Crystal & Space group & Theory & Remark & Result & measured \\
\hline
trigonal Cu$_{2}$InAlO$_{4}$ & P-3m1 & hybrid DFT (HSE06) & - & calculated minimum direct energy gap 3.41 eV; crystal density 5.84 g/cm^3; energy relative to the most stable decomposition products 109 meV atom⁻¹ & - \\
rhombohedral Sm$_{2}$(CN$_{2}$)$_{3}$ & R-3c & hybrid DFT (HSE06) & 4f levels left out & calculated minimum direct energy gap 5.11 eV; calculated E$_{g}$ (with SOC) 4.98 eV & - \\
monoclinic KCO$_{2}$N$_{5}$ & P2$_{1}$/c & hybrid DFT (HSE06) & - & calculated minimum direct energy gap 4.25 eV & - \\
3R-copper gallium oxide & - & hybrid DFT (HSE06) & - & calculated minimum direct energy gap 3.79 eV & CuGaO2 (Pna21): optical gap = 1.47 eV (at an unstated temperature, by diffuse reflectance, on a powder) \\
tetragonal Cu$_{2}$GaBS$_{4}$ & I-4 & hybrid DFT (HSE06) & - & calculated minimum direct energy gap 3.08 eV & - \\
orthorhombic Ca$_{2}$CoO$_{3}$ & Immm & hybrid DFT (HSE06) & - & calculated minimum direct energy gap 2.99 eV & - \\
LaTaO4 & Cmc21 & hybrid DFT (HSE06) & - & calculated minimum direct energy gap 5.02 eV & - \\
AgAsO2 & C2 & hybrid DFT (HSE06) & - & calculated minimum direct energy gap 3.85 eV; calculated E$_{g}$ (with SOC) 3.62 eV & - \\